{"formula": "TaRhZn₂", "sg": "#35", "xc": "DFT (PBEsol)", "cell volume per atom [Å³/atom]": 15}
{"formula": "Ti₃Nb₂Al₂", "sg": "#166", "xc": "DFT (r2SCAN)", "cell volume per atom [Å³/atom]": 17}
{"formula": "Y₅GaGe₃", "sg": "#8", "xc": "DFT (r2SCAN)", "cell volume per atom [Å³/atom]": 24}
{"formula": "MgSiSbAs", "sg": "I212121", "xc": "PBEsol+U", "cell volume per atom [Å³/atom]": 26}
{"formula": "Ba₆FeCoC₈", "sg": "#2", "xc": "PET-OMat-S (machine-learned potential)", "cell volume per atom [Å³/atom]": 22}
{"formula": "AgCuNiSn", "sg": "#40", "xc": "r2SCAN+rVV10", "cell volume per atom [Å³/atom]": 15}
{"formula": "Ni6Zn8Ga", "sg": "R-3", "xc": "DFT (PBEsol)", "cell volume per atom [Å³/atom]": 13}
{"formula": "ordered Ta₁.₅Nb₀.₅O₅", "sg": "#6", "xc": "DFT (r2SCAN)", "cell volume per atom [Å³/atom]": 17}
{"formula": "Ca₄Ga₂Al", "sg": "#166", "xc": "DFT (r2SCAN)", "cell volume per atom [Å³/atom]": 28}
{"formula": "Hf₂Zr₄AgAu", "sg": "#123", "xc": "DFT (PBEsol)", "cell volume per atom [Å³/atom]": 21}
{"formula": "AuCu₂Zn", "sg": "#47", "xc": "DFT (r2SCAN)", "cell volume per atom [Å³/atom]": 14}
{"formula": "Mg3ZnMo4O16", "sg": "C2", "xc": "DFT (PBEsol)", "cell volume per atom [Å³/atom]": 11}
{"formula": "CsZn4PAs2", "sg": "P4/mmm", "xc": "DFT (PBEsol)", "cell volume per atom [Å³/atom]": 22}
{"formula": "Ga₃AlBAs₅", "sg": "#44", "xc": "DFT (PBEsol)", "cell volume per atom [Å³/atom]": 21}
{"formula": "ordered SiSe₀.₅S₀.₅", "sg": "#5", "xc": "rVV10", "cell volume per atom [Å³/atom]": 25}
{"formula": "Rh₅Pt₂", "sg": "#139", "xc": "DFT (r2SCAN)", "cell volume per atom [Å³/atom]": 14}
{"formula": "Zn2PCl", "sg": "I-42d", "xc": "DFT (r2SCAN)", "cell volume per atom [Å³/atom]": 22}
{"formula": "LiMgInO3", "sg": "Imm2", "xc": "DFT (r2SCAN)", "cell volume per atom [Å³/atom]": 10}
{"formula": "CsRb₃Br₄F₄", "sg": "#38", "xc": "hybrid DFT (HSE06)", "cell volume per atom [Å³/atom]": 29}
{"formula": "Li₂PbGeS₃Se", "sg": "#8", "xc": "SevenNet-0 (machine-learned potential)", "cell volume per atom [Å³/atom]": 22}
{"formula": "CrWCo10", "sg": "Cm", "xc": "DFT (r2SCAN)", "remark": "doubtful", "cell volume per atom [Å³/atom]": 11}
{"formula": "TaAu5", "sg": "C2/m", "xc": "EAM (force field)", "remark": "doubtful: it relaxed to a cell whose proportions differ from the given one's by over 8%", "cell volume per atom [Å³/atom]": 17}
{"formula": "Ga₆Al₄P₈SbAs", "sg": "#6", "xc": "PET-OMat-S (machine-learned potential)", "cell volume per atom [Å³/atom]": 22}
{"formula": "MoNi₄", "sg": "#87", "xc": "DFT (PBEsol)", "cell volume per atom [Å³/atom]": 11, "observed": "volume 11.66 Å³/atom (diffraction)"}
{"formula": "Sn4HgSe5", "sg": "C2/m", "xc": "MACE-MPA-0 (machine-learned potential)", "cell volume per atom [Å³/atom]": 27}
{"formula": "SrCo₄RhP₂", "sg": "#71", "xc": "DFT (PBEsol)", "cell volume per atom [Å³/atom]": 13}
{"formula": "ordered Sn₁.₅Si₀.₅C", "sg": "#1", "xc": "MACE-MPA-0 (machine-learned potential)", "cell volume per atom [Å³/atom]": 20}
{"formula": "TaSn", "sg": "#198", "xc": "DFT (r2SCAN)", "cell volume per atom [Å³/atom]": 20}
{"formula": "HfNbRh6", "sg": "P4/mmm", "xc": "DFT (PBEsol)", "cell volume per atom [Å³/atom]": 14}
{"formula": "CdSn₄Te₅", "sg": "#87", "xc": "DFT (PBEsol)", "cell volume per atom [Å³/atom]": 30}
{"formula": "Ba₅ZnCd₅", "sg": "#38", "xc": "DFT (PBEsol)", "cell volume per atom [Å³/atom]": 33}
{"formula": "Au₃In₂Sb", "sg": "#63", "xc": "DFT (r2SCAN)", "cell volume per atom [Å³/atom]": 23}